Relaxed structures from a DFT study of Na on In's site in InAs (F-43m)

They can include metastable forms and reference structures, such as a clean host or a free molecule. Learned potentials proposed many of the starting structures, and made any amorphous part.

A periodic cell (As27In26Na, charge -2), relaxed in r2SCAN+rVV10:
54
Lattice="9.1235 0 -9.1235 0 9.1235 -9.1235 9.1235 9.1235 0" pbc="T T T"
In 12.096 12.12 -18.213
In 15.187 15.204 -18.166
As 10.527 10.582 -16.845
As 13.644 13.631 -16.74
As 16.652 16.68 -16.644
In 12.092 9.22 -15.279
In 9.16 12.121 -15.274
In 15.187 12.16 -15.19
In 12.161 15.177 -15.206
In 18.182 15.209 -15.187
In 15.193 18.209 -15.188
As 10.634 7.622 -13.713
As 13.675 10.604 -13.695
As 7.584 10.667 -13.7
As 10.627 13.634 -13.721
As 16.734 13.644 -13.662
As 13.681 16.701 -13.687
In 12.176 6.156 -12.157
In 9.113 9.142 -12.187
In 12.179 12.161 -12.184
In 9.205 15.208 -12.173
In 15.207 15.182 -12.165
In 12.183 18.209 -12.171
In 9.096 3.029 -12.111
In 15.268 9.237 -12.101
As 10.664 4.59 -10.657
As 7.597 7.609 -10.651
As 4.551 10.668 -10.662
As 10.732 16.679 -10.708
As 13.725 7.632 -10.625
As 10.641 10.648 -10.641
As 16.809 10.645 -10.56
As 13.711 13.642 -10.638
As 7.61 13.732 -10.634
In 12.19 15.204 -9.183
Na 9.072 17.98 -9.173
In 6.136 3.028 -9.149
In 9.126 6.087 -9.121
In 6.062 9.141 -9.132
In 12.19 9.148 -9.108
In 9.127 12.196 -9.119
As 7.592 4.59 -7.582
As 4.538 7.622 -7.608
As 10.651 7.615 -7.595
As 7.607 10.647 -7.604
As 13.705 10.672 -7.58
As 10.645 13.727 -7.601
In 3.041 3.08 -6.079
In 6.093 6.155 -6.067
In 9.14 9.148 -6.054
As 4.567 4.607 -4.556
As 7.624 7.632 -4.518
As 10.668 10.67 -4.538
In 6.096 3.082 -3.03

A periodic cell (As27In26Na), relaxed in HSE06:
54
Lattice="9.1235 0 -9.1235 0 9.1235 -9.1235 9.1235 9.1235 0" pbc="T T T"
In 12.064 12.108 -18.196
As 10.486 10.499 -16.883
As 13.629 13.642 -16.725
As 16.434 16.523 -16.432
In 12.1 9.244 -15.269
In 9.175 12.107 -15.306
In 15.189 12.176 -15.192
In 9.143 6.07 -15.094
As 10.664 7.659 -13.679
As 13.679 10.634 -13.69
As 7.627 10.714 -13.662
As 10.646 13.64 -13.743
As 13.685 16.723 -13.685
As 16.719 13.646 -13.633
In 12.156 6.119 -12.151
In 9.119 9.148 -12.156
In 12.178 12.176 -12.18
In 9.077 2.998 -12.071
In 6.098 6.098 -12.146
In 15.26 9.245 -12.109
As 10.939 16.523 -10.936
As 13.683 7.659 -10.662
As 10.648 4.566 -10.645
As 7.613 7.62 -10.633
As 4.586 10.714 -10.617
As 10.643 10.679 -10.64
As 13.734 13.648 -10.649
As 7.619 13.758 -10.628
As 16.865 10.521 -10.505
In 6.176 2.998 -9.167
In 3.15 6.072 -9.097
In 9.125 6.074 -9.12
In 15.098 6.066 -9.141
In 6.092 9.148 -9.124
In 12.162 9.149 -9.115
In 9.127 12.204 -9.12
Na 9.103 17.623 -9.144
As 7.601 4.565 -7.596
As 10.636 7.621 -7.611
As 4.57 7.659 -7.578
As 7.608 10.679 -7.602
As 13.666 10.716 -7.623
As 10.632 13.758 -7.612
In 3.034 3.12 -6.088
In 6.099 6.119 -6.087
In 12.15 6.094 -6.097
In 9.133 9.149 -6.083
In 6.02 0.154 -6.015
As 4.565 4.615 -4.559
As 7.588 7.659 -4.56
As 10.624 10.715 -4.579
In 9.112 6.064 -3.15
In 3.11 0.154 -3.101
In 6.096 3.119 -3.027

A periodic cell (As27In26Na), relaxed in HSE06:
54
Lattice="9.1235 0 -9.1235 0 9.1235 -9.1235 9.1235 9.1235 0" pbc="T T T"
As 10.507 10.538 -16.863
As 13.636 13.648 -16.73
As 16.473 16.51 -16.471
In 12.105 9.247 -15.264
In 15.198 12.182 -15.198
In 9.167 6.066 -15.108
As 10.666 7.662 -13.679
As 7.618 10.697 -13.674
As 13.677 10.656 -13.692
As 10.641 13.647 -13.737
As 13.686 16.723 -13.686
As 16.726 13.66 -13.644
In 12.165 6.126 -12.156
In 9.115 9.148 -12.159
In 12.169 12.182 -12.172
In 9.103 3.019 -12.088
In 6.096 6.096 -12.149
In 15.246 9.242 -12.123
As 10.902 16.506 -10.899
As 13.687 7.661 -10.657
As 10.655 4.584 -10.645
As 7.609 7.619 -10.636
As 4.574 10.696 -10.627
As 10.644 10.671 -10.64
As 7.611 13.728 -10.636
As 13.723 13.661 -10.644
As 16.822 10.585 -10.546
In 15.109 6.055 -9.157
Na 9.09 17.707 -9.161
In 6.157 3.02 -9.141
In 12.077 2.995 -9.086
In 3.137 6.067 -9.073
In 9.126 6.086 -9.12
In 6.088 9.148 -9.129
In 12.165 9.15 -9.109
In 9.127 12.193 -9.119
As 7.601 4.584 -7.59
As 10.643 7.62 -7.604
As 4.568 7.662 -7.577
As 7.607 10.671 -7.6
As 13.679 10.697 -7.611
As 10.642 13.727 -7.602
In 9.161 2.994 -6.171
In 3.046 3.093 -6.075
In 6.092 6.126 -6.078
In 12.155 6.088 -6.093
In 9.138 9.149 -6.08
In 6.034 0.103 -6.025
As 4.565 4.608 -4.556
As 7.592 7.66 -4.556
As 10.636 10.696 -4.565
In 3.1 0.101 -3.088
In 9.094 6.052 -3.139
In 6.086 3.092 -3.036

A periodic cell (As27In26Na), relaxed in DD-RSH-CAM:
54
Lattice="9.1235 0 -9.1235 0 9.1235 -9.1235 9.1235 9.1235 0" pbc="T T T"
In 12.034 12.091 -18.188
As 10.432 10.44 -16.939
As 13.605 13.615 -16.728
As 16.451 16.574 -16.446
In 12.075 9.247 -15.296
In 9.186 12.088 -15.333
In 15.172 12.175 -15.18
In 9.087 6.084 -15.097
As 10.645 13.615 -13.764
As 10.655 7.649 -13.689
As 13.676 10.592 -13.693
As 7.626 10.724 -13.657
As 13.684 16.714 -13.684
As 16.718 13.616 -13.612
In 12.159 6.135 -12.152
In 9.128 9.157 -12.162
In 12.192 12.175 -12.195
In 6.103 6.098 -12.142
In 15.283 9.255 -12.086
In 18.186 12.102 -12.043
As 10.927 16.573 -10.917
As 13.693 7.652 -10.651
As 10.648 4.563 -10.649
As 7.615 7.63 -10.631
As 4.592 10.726 -10.617
As 10.645 10.689 -10.642
As 13.758 13.617 -10.648
As 7.628 13.79 -10.618
As 16.919 10.463 -10.45
In 6.205 2.979 -9.179
In 3.149 6.085 -9.153
Na 9.096 17.522 -9.151
In 9.126 6.078 -9.12
In 15.102 6.084 -9.085
In 6.086 9.157 -9.117
In 12.169 9.16 -9.121
In 9.127 12.222 -9.119
As 7.601 4.563 -7.595
As 4.561 7.649 -7.589
As 10.634 7.633 -7.612
As 7.606 10.69 -7.6
As 13.663 10.725 -7.62
As 10.625 13.788 -7.62
In 3.023 3.145 -6.098
In 6.1 6.135 -6.084
In 12.146 6.097 -6.102
In 9.125 9.159 -6.077
In 6.034 0.162 -6.027
As 4.565 4.62 -4.559
As 10.626 10.723 -4.581
As 7.598 7.652 -4.548
In 3.098 0.164 -3.086
In 9.167 6.083 -3.143
In 6.108 3.146 -3.016

A periodic cell (As27In26Na, charge -1, net moment 1 μB), relaxed in DD-RSH-CAM:
54
Lattice="9.1235 0 -9.1235 0 9.1235 -9.1235 9.1235 9.1235 0" pbc="T T T"
In 12.063 12.103 -18.189
As 10.474 10.504 -16.896
As 13.625 13.634 -16.733
As 16.531 16.594 -16.527
In 12.089 9.245 -15.282
In 9.184 12.105 -15.306
In 15.182 12.177 -15.185
In 9.096 6.078 -15.128
As 10.655 7.645 -13.697
As 13.679 10.611 -13.691
As 7.616 10.703 -13.677
As 10.638 13.635 -13.743
As 13.684 16.728 -13.686
As 16.726 13.641 -13.633
In 6.09 6.09 -12.155
In 12.159 6.133 -12.151
In 9.123 9.149 -12.17
In 12.185 12.177 -12.187
In 15.274 9.253 -12.094
In 18.191 12.122 -12.072
As 10.845 16.593 -10.836
As 10.652 4.566 -10.648
As 7.609 7.622 -10.638
As 13.703 7.647 -10.65
As 4.571 10.703 -10.629
As 10.646 10.674 -10.643
As 13.736 13.641 -10.643
As 7.615 13.753 -10.631
As 16.877 10.536 -10.491
In 15.298 12.122 -9.176
Na 9.095 17.712 -9.151
In 3.12 6.078 -9.146
In 9.126 6.077 -9.121
In 15.131 6.073 -9.091
In 6.079 9.148 -9.123
In 12.176 9.15 -9.117
In 9.127 12.205 -9.119
As 7.599 4.567 -7.593
As 4.552 7.645 -7.589
As 10.641 7.624 -7.606
As 7.604 10.674 -7.598
As 13.681 10.705 -7.612
As 10.637 13.753 -7.609
In 3.034 3.108 -6.088
In 6.098 6.133 -6.084
In 12.157 6.085 -6.09
In 9.131 9.149 -6.069
In 6.053 0.091 -6.048
As 4.565 4.613 -4.557
As 10.635 10.704 -4.563
As 7.597 7.648 -4.54
In 3.076 0.09 -3.069
In 9.158 6.075 -3.113
In 6.097 3.107 -3.027

A periodic cell (As27In26Na, charge -2), relaxed in DD-RSH-CAM:
54
Lattice="9.1235 0 -9.1235 0 9.1235 -9.1235 9.1235 9.1235 0" pbc="T T T"
In 12.097 12.108 -18.2
In 15.199 15.207 -18.185
As 10.536 10.569 -16.834
As 13.648 13.646 -16.753
As 16.672 16.69 -16.673
In 12.091 9.2 -15.279
In 9.17 12.109 -15.272
In 15.178 12.16 -15.203
In 12.161 15.177 -15.21
In 18.187 15.209 -15.207
In 15.2 18.202 -15.207
As 10.639 7.608 -13.716
As 13.659 10.609 -13.71
As 7.59 10.654 -13.707
As 10.617 13.648 -13.721
As 16.723 13.659 -13.682
As 13.674 16.714 -13.694
In 12.159 6.112 -12.159
In 9.113 9.125 -12.19
In 6.092 12.174 -12.154
In 12.165 12.16 -12.191
In 9.189 15.21 -12.168
In 15.193 15.183 -12.176
In 12.163 18.205 -12.168
In 15.229 9.206 -12.139
In 18.196 12.142 -12.138
As 10.648 4.554 -10.656
As 7.593 7.599 -10.653
As 4.542 10.655 -10.655
As 10.698 16.694 -10.694
As 13.71 7.611 -10.643
As 10.638 10.641 -10.648
As 16.749 10.648 -10.619
As 7.604 13.718 -10.643
As 13.687 13.659 -10.646
In 15.23 12.144 -9.172
In 12.164 15.211 -9.183
Na 9.032 18.05 -9.207
In 9.119 6.067 -9.127
In 6.059 9.125 -9.131
In 12.183 9.13 -9.12
In 9.123 12.186 -9.124
As 7.591 4.554 -7.597
As 4.533 7.608 -7.605
As 10.641 7.603 -7.605
As 7.6 10.642 -7.606
As 13.699 10.657 -7.594
As 10.643 13.714 -7.604
In 3.035 3.056 -6.087
In 6.089 6.113 -6.086
In 9.127 9.129 -6.062
As 4.564 4.579 -4.559
As 7.604 7.612 -4.533
As 10.652 10.657 -4.546

A periodic cell (As27In26Na, net moment 2 μB), relaxed in DD-RSH-CAM with forces of up to 0.11 eV/Å left:
54
Lattice="9.1235 0 -9.1235 0 9.1235 -9.1235 9.1235 9.1235 0" pbc="T T T"
As 10.464 10.512 -16.909
As 13.63 13.634 -16.729
As 16.478 16.536 -16.473
In 12.083 9.257 -15.286
In 15.193 12.173 -15.195
In 9.149 6.074 -15.106
As 10.666 7.666 -13.685
As 13.676 10.632 -13.692
As 7.618 10.705 -13.67
As 10.64 13.633 -13.742
As 13.686 16.711 -13.686
As 16.723 13.645 -13.64
In 12.166 6.136 -12.157
In 9.117 9.151 -12.162
In 12.173 12.174 -12.178
In 9.11 3.013 -12.079
In 6.098 6.09 -12.146
In 15.265 9.251 -12.103
As 10.905 16.525 -10.898
As 13.692 7.663 -10.656
As 10.657 4.587 -10.644
As 7.61 7.622 -10.637
As 4.579 10.703 -10.627
As 10.643 10.673 -10.64
As 13.727 13.645 -10.645
As 7.616 13.745 -10.629
As 16.86 10.568 -10.506
Na 9.087 17.628 -9.169
In 6.165 3.014 -9.131
In 12.066 2.985 -9.09
In 3.14 6.074 -9.087
In 9.127 6.088 -9.12
In 15.11 6.064 -9.136
In 6.087 9.15 -9.127
In 12.166 9.152 -9.113
In 9.127 12.198 -9.119
As 7.604 4.588 -7.587
As 10.642 7.624 -7.604
As 4.564 7.667 -7.576
As 7.608 10.672 -7.601
As 13.671 10.702 -7.608
As 10.636 13.742 -7.607
In 9.16 2.983 -6.183
In 3.04 3.111 -6.079
In 6.091 6.136 -6.076
In 12.151 6.084 -6.095
In 9.135 9.151 -6.078
In 6.03 0.109 -6.019
As 4.566 4.617 -4.556
As 10.638 10.701 -4.57
As 7.592 7.664 -4.55
In 3.107 0.108 -3.093
In 9.111 6.06 -3.139
In 6.093 3.109 -3.03
